Ni₆CoMn (#12), -1% biaxial strain in the (001) plane
functional: MACE-MPA-0 (machine-learned potential)
strain energy: 2.258 meV/atom
⟨σ_∥⟩ (tension positive): -3.282 GPa

Rh₂NiCuF₁₂ (#2)
functional: HSEsol
calculated band gap: 1.63 eV

CsCl-type AuLi (#221)
functional: PW91
density of states within about 0.2 eV of the Fermi energy: 0.236 states/eV per atom
mean carrier speed at the Fermi energy: 11.16 10⁵ m/s

Mg₆TeSO₁₂ (#148)
functional: GGA-PBEsol
compression modulus: 139 GPa

BiTlS₂ (#166), -2.4% uniaxial strain along [11-20]
functional: PET-OMat-S (machine-learned potential)
frequency of the lowest Γ-point optical mode (negative values denote imaginary frequencies): 33.04 cm-1

SnC (Fm-3m)
functional: r²SCAN
density of states within about 0.2 eV of the Fermi energy: 0.391 states/eV per atom
mean carrier speed at the Fermi energy: 6.825 10⁵ m/s

β-tin Si (I41/amd)
functional: GFN1-xTB (tight binding)
density of states within about 0.2 eV of the Fermi energy: 0.524 states/eV per atom
mean carrier speed at the Fermi energy: 8.162 10⁵ m/s

ordered AlAs₀.₇₅Sb₀.₂₅ (#160), +2% biaxial strain in the (0001) plane, other dimensions held
functional: GGA-PBE
frequency of the lowest Γ-point optical mode (negative values denote imaginary frequencies): 49.59 cm-1

ordered Sn₀.₄₃₇₅Ge₀.₁₈₇₅Si₀.₃₇₅ (#6)
functional: PET-MAD-S 1.6 (machine-learned potential)
θ_D from the mean sound velocity: 277.7 K

1T-HfS₂ (#164), -3% biaxial strain in the (0001) plane
functional: PBE0
calculated minimum direct band gap: 3.251 eV

AlScBN₃ (#63), on the lattice of GaAlBN3
functional: rev-vdW-DF2
CBM effective mass: 0.64 m_0

TiReTe4 (P-6m2), at 4 GPa
functional: r2SCAN+rVV10
calculated band gap: 0.00 eV

defect chalcopyrite ZnGa2S4 (I-4)
functional: GGA-PBEsol
calculated band gap: 2.36 eV

Ti₅C₂N₃ (#139), on the lattice of Hf5C2N3
functional: GGA-PBEsol
mean nearest-neighbour distance: 2.227 Å
average nearest-neighbor distance at the 6-coordinate Ti site: 2.270 Å

Sn₂ZrBa₃O₉ (#65)
functional: SCAN
calculated minimum direct band gap: 2.609 eV

ordered PtNiSi₀.₅Ge₁.₅ (#6)
functional: GGA-PBE
atomic volume: 15.1 A^3/atom

Re₃MoS₄Te₄ (#160), -3% biaxial strain in the (0001) plane
functional: GGA-PBE
ε_zz (z normal to the (0001) plane): 2.582 %

rock-salt TaC (#225), at 2.5 GPa
functional: GGA-PBE
unit-cell parameter a: 4.463 Å
mass per unit volume: 14.41 g/cm^3
mean nearest-neighbour distance: 2.232 Å
shortest center-to-vertex distance in the C coordination polyhedron: 2.232 Å
maximum distance from C to its first-shell neighbors: 2.232 Å
relative volume variation: -0.759 %
experiment: TaC (Fm-3m) at ambient pressure: a = 4.455 Å; TaC (cubic, Fm-3m) at ambient pressure: density 14.4 g/cm³ (theoretical)

In₃SbBi₂ (#25), -1% biaxial strain in the (001) plane
functional: PBE+D3
⟨σ_∥⟩ (tension positive): -0.555 GPa

Li12EuZn (Fm-3c)
functional: PBE+U
maximum site-projected spin moment: 6.780 Bohr magnetons

HgCaGeSe₃ (#174)
functional: DFT-LDA
harmonic mean of the directional hole effective masses: 0.771 m_0

ordered Ta₁.₅Nb₁.₅Al₂ (#38)
functional: r²SCAN
density of states within about 0.2 eV of the Fermi energy: 0.326 states/eV per atom

CdZnS2 (P-4m2)
functional: GW (G0W0@PBE)
calculated minimum direct band gap: 2.198 eV

Li6MgBr8 (Fm-3m), on the lattice of Li6MgCl8
functional: HSE06@PBE
calculated minimum direct band gap: 6.122 eV